Simulation summary

wurtzite CdTe (P63mc) / MS2 / average volume per atom 34.2 Å^3/atom [lab value: CdTe (F-43m): volume = 34.01 Å³/atom (diffraction)]
MgZn3O4 (P3m1) / r²SCAN / calculated energy band gap 1.67 eV [lab value: Mg0.25Zn0.75O (alloy, wurtzite, P63mc): band gap = 3.8 eV (film, 300 K, optical absorption)]
TaNiAl2 (I4/mmm), at 1.5 GPa / LDA / density of electronic states g(E) within roughly 0.2 eV on either side of the Fermi level 0.813 states/eV per atom / average Fermi velocity 2.694 10⁵ m/s
Li$_{2}$ZnV$_{2}$O$_{7}$ (P$\bar{4}$2$_{1}$m, No. 113) / r²SCAN / net magnetic moment μ 0.00 μB per atom
Sr2CrGeO6 (Fm-3m), on the lattice of Sr2CrSnO6 / r2SCAN+rVV10 / net magnetic moment μ 0.20 μB per atom
Pb$_{2}$FeBiO$_{6}$ (P4/mmm, No. 123) / GGA-PBE / average volume per atom 14.7 Å^3/atom
Fe3Pt2Mn (P4/mmm) / WC (remark: doubtful: it includes the strain energy of another functional's geometry) / ΔE$_{f}$ -0.04 eV per atom
CdZnS2 (P3m1), +2% biaxial strain in the (0001) plane / WC / calculated E$_{g}$^dir 1.303 eV